First-principles data

[hybrid DFT (HSE06)] full-Heusler Ru2NbGa: calculated min. direct gap = 0.73 eV
[the Bethe-Salpeter equation (on r2SCAN's bands)] CsLuO2 (P63/mmc), gap: HSE06: lowest singlet exciton binding energy from the Bethe–Salpeter equation = 0.362 eV, energy of the first bright exciton relative to the lowest singlet exciton = 9 meV, total oscillator strength f_tot of the first bright exciton = 0.53 per nm³, lowest bright exciton oscillator strength for optimally polarised light = 1.6 per nm³
[r2SCAN+U] Na2CaCrO4 (Pmn21): calculated min. direct gap = 2.00 eV
[r2SCANh] CaYH5 (P4/mmm): calculated band gap = 0.24 eV
[r2SCAN+rVV10] Tl3SbTeSe2 (Cm): crystal density = 7.63 g/cm3, energy above the lowest-energy combination of other phases = 32 meV atom⁻¹, cohesive energy = 2.88 eV/atom
[r2SCAN+rVV10] O3-type NaTiS2: ΔHf = -1.61 eV/atom
[DFT (r2SCAN)] alpha-BiB3O6: calculated band gap = 4.08 eV [experimental value: band gap = 4.55 eV (single crystal)]
[DFT (r2SCAN)] Na4FeO4 (I-4): mean atomic volume = 14.2 Å³ per atom [experimental value: Na4FeO4 (P-1): volume = 13.48 Å³/atom (diffraction)]
[G0W0 with the Bethe-Salpeter equation (from r2SCAN)] orthorhombic KHSO4 (P212121): calculated optical energy gap from BSE on top of G0W0 = 8.09 eV, lowest zero-momentum exciton energy EX (G0W0/BSE) = 8.14 eV, calculated electron–hole binding energy counted in the optical gap E_opt = 1.43 eV
[hybrid DFT (HSE06)] Bi2Sn2Te5 (P3m1): calculated band gap = 0.06 eV
[r2SCAN+U] Ca2Ni5O12 (P-1): mean atomic volume = 11.3 Å³ per atom
[r2SCAN+U] Cs3FeCl5 (Cmcm): crystal density = 3.62 g/cm3, energy above the lowest-energy combination of other phases = 53 meV atom⁻¹
[r2SCAN+U+rVV10] orthorhombic WBr2Cl2 (Cmmm): crystal density = 5.10 g/cm3, energy above the lowest-energy combination of other phases = 26 meV atom⁻¹
[DFT (r2SCAN)] orthorhombic LaMnIn intermetallic (Imma): largest atomic magnetic moment = 4.25 μB, spontaneous magnetization = 0.00 T, magnitude of the spin polarisation of the Fermi-level density of states = 0.0 %, energetic preference for ferromagnetism over the lowest-lying alternative ordering = -46 meV per magnetic atom
[DFT (r2SCAN)] RbCrO2 (R-3m): crystal density = 5.42 g/cm3, energy above the lowest-energy combination of other phases = 44 meV atom⁻¹, cohesive energy = 4.50 eV/atom
[DFT (r2SCAN)] rhombohedral nickel beryllium silicide Ni2Be9Si (R3m), NSP calculation: crystal density = 3.76 g/cm3, cohesive energy = 4.21 eV/atom, density of states at the Fermi level = 0.153 per eV per atom
[DFT (LDA)] orthorhombic potassium silver oxide KAgO2 (Cmcm): net magnetization = 0.00 Bohr magnetons per atom
[r2SCAN+rVV10] rhombohedral lithium calcium manganese nitride Li3CaMnN3 (R-3): ΔHf = -0.84 eV/atom
[G0W0 from r2SCAN] hexagonal KLiSO4 (P63): G0W0-corrected r2SCAN minimum direct band gap = 9.24 eV, difference between the direct and fundamental band gaps (G0W0 from r2SCAN) = 0.10 eV
[PBEsol+DMFT at 600 K] Ti3S2Br6 (P-3m1), double counting: following, kelvin: 600: relative DMFT spectral weight of the magnetic ions at the poorer gap edge (taken as 0 for no gap or a gap set by a wide band) = 0.0 %
[DFT (r2SCAN)] rhombohedral Th13Co8Au6Sn13 intermetallic (R3): net magnetization = 0.00 Bohr magnetons per atom
[r2SCAN+U] tetragonal lithium ruthenium tungsten oxide LiRuWO6 (P-421m): ΔHf = -1.83 eV/atom
[r2SCAN+rVV10] monoclinic gallium zirconium bromide Ga2ZrBr6 (P21/c): calculated band gap = 2.26 eV
[DFT-PBE] Ag2SrZrO4 (C2/m): crystal density = 5.55 g/cm3, energy above the lowest-energy combination of other phases = 61 meV atom⁻¹, cohesive energy = 5.20 eV/atom